When GaAl3As3Sb in Cm is calculated with LDA, the calculated lowest direct bandgap is 1.023 eV.

We ran r²SCAN on N substituting for O (site 1 of 8) in HfTi3O8 in Cm (1 in 24) and found that its ΔE_sub is 5.50 eV.

We ran PBEsol on S substituting for I in γ-CuI in F-43m (1 in 16) and found that its ΔE_sub is -0.03 eV.

When a neutral In-on-Al antisite (site 1 of 5) in In2Al5P6As in Cm (42-atom cell) is calculated with PBE0@PBE, the calculated largest energy gap near the Fermi level is 2.568 eV and the calculated HOMO-LUMO gap is 2.568 eV.

We ran SevenNet-l3i5 (machine-learned potential) on NbMoN2 in P-6m2 and found that its Voigt–Reuss–Hill shear modulus is 84.11 GPa, its Hill-averaged Young's modulus is 232.1 GPa, its elastic modulus C11 is 392.0 GPa, its elastic modulus C12 is 281.0 GPa, its elastic modulus C13 is 242.6 GPa and its elastic modulus C33 is 605.2 GPa.

We ran PET-OMat-S (machine-learned potential) on Zr4PtPd3Si4 in Pm and found that its formation energy per atom is -1.05 eV/atom.

We ran PBE on NaCuO2 in C2/m and found that its minimum distance between any two atoms is 1.851 Å.

When Al5GaAs4Sb2 in P1 is calculated with PBE, the mass density is 4.035 g/cm^3, the nearest-neighbor distance averaged over all atoms is 2.517 Å, the a is 7.220 Å, the lattice parameter b is 7.224 Å, the lattice parameter c is 7.224 Å and the average nearest-neighbor distance around Ga (CN = 4) is 2.559 Å.

When a neutral interstitial C atom in Zr2TiN3 in P2/m (24-atom cell, from the pure elements) is calculated with r²SCAN, the E_form is 3.42 eV.

When Ba3Pb2Ge7 in C2/m is calculated with PET-OMAD-S (machine-learned potential) (remark: doubtful: the cell and its end members may not have kept one structure), the mixing energy relative to BaPb3 and BaGe3 in the R-3m structure is 65.05 meV per atom.

When In3GaAlSb5 in R3m is calculated with PET-OMat-S (machine-learned potential), the Voigt–Reuss–Hill shear modulus is 19.40 GPa, the Hill-averaged Young's modulus is 49.91 GPa, the elastic modulus C11 is 68.03 GPa, the elastic modulus C12 is 26.96 GPa, the elastic modulus C13 is 20.57 GPa and the elastic modulus C33 is 78.40 GPa.

When the (110) surface of Cd2V2O7 in C2/m (16.3 Å film) is calculated with rSCAN (remark: doubtful: it includes the strain energy of another functional's geometry), the surface energy γ is 0.53 J m-2.

When the (11-20) face of CaAl2Si2 in P-3m1 (4.2 Å film) is calculated with RPBE (remark: doubtful: it includes the strain energy of another functional's geometry), the surface energy γ is 0.79 J m-2.

We ran PBE+D3(BJ) on an atomically thin sheet of Mg2SiSe6S in R3 (2 layers) (remark: doubtful) and found that its E_vac − E_VBM is 5.03 eV.

We ran PBE on NaC in I41/acd and found that its calculated bandgap is 3.40 eV.

We ran PBEsol on a neutral S-on-Zn antisite in cubic ZnS (32-atom cell, Zn-rich) and found that its E_form is 5.47 eV.

We ran r²SCAN on CaMg2S3O12 in P63/m (remark: doubtful) and found that its directionally averaged hole effective mass (harmonic mean) is 4.663 m_0.

When the (001) face of altaite (PbTe) (9.8 Å film) is calculated with PBE, the electron affinity (EA) is 3.74 eV. As measured, PbTe (Fm-3m) has an electron affinity of 4.6 eV (photoemission).

When the (010) face of ZrTiSi4 in Amm2 (5.4 Å film) is calculated with PBEsol, the nearest-neighbor distance averaged over all atoms is 2.510 Å, the vertical distance between the film's topmost and bottommost nuclei is 3.881 Å and the minimum distance between any two atoms is 2.384 Å.

When the (100) face of MgGeO3 in C2/m (6.2 Å film) is calculated with RPBE, the electron affinity (EA) is 4.48 eV.

When the (0001) surface of beta-Sn3N4 in P63/m (6.9 Å film) is calculated with LDA (remark: doubtful: it includes the strain energy of another functional's geometry), the surface energy γ is 1.49 J m-2.

When HfTiZr3N5 in Imm2 is calculated with PET-OMat-S (machine-learned potential), the shear sound speed (polycrystalline) is 4.047 km/s and the θ_D^el is 592.4 K.

When the (11-20) face of PdTe2 in P-3m1 (10.1 Å film) is calculated with PBE, the average DOS within approximately ±0.2 eV of the Fermi level is 0.452 states/eV per atom.

We ran PBEsol on a neutral interstitial N atom in Ni in Fm-3m (27-atom cell, from the pure elements) and found that its E_form is 0.68 eV.

We ran PBEsol on P substituting for S (site 5 of 8) in NbWMo2S8 in P1 (1 in 24) (remark: doubtful) and found that its average DOS within approximately ±0.4 eV of the Fermi level is 0.286 states/eV per atom.

We ran LDA on the (001) face of SnSi2O6 in C2/c (10.2 Å film) and found that its calculated bandgap is 1.18 eV.

We ran MACE-MPA-0 (machine-learned potential) on ZrTa2C3 in Pmmn and found that its formation energy per atom is -0.75 eV/atom.

We ran PBEsol on SrPbHfTiO6 in Pmm2 and found that its mass density is 7.835 g/cm^3, its nearest-neighbor distance averaged over all atoms is 2.061 Å, its a is 5.618 Å, its lattice parameter b is 5.640 Å, its lattice parameter c is 4.128 Å and its average nearest-neighbor distance around Pb (CN = 8) is 2.705 Å.

We ran PBEsol on the (11-20) face of WC-type NbN in P-6m2 (5.9 Å film) and found that its average DOS within approximately ±0.2 eV of the Fermi level is 0.605 states/eV per atom.

We ran HSE06@PBE on the (100) surface of RbKS3 in Cmc21 (11.0 Å film) and found that its calculated bandgap is 2.47 eV.

We ran HSE06@PBE on InGa2Al2P5 in Pm and found that its calculated bandgap is 2.09 eV.

We ran r²SCAN on Ge2Si5C in I-4 and found that its a is 5.224 Å and its lattice parameter c is 10.32 Å.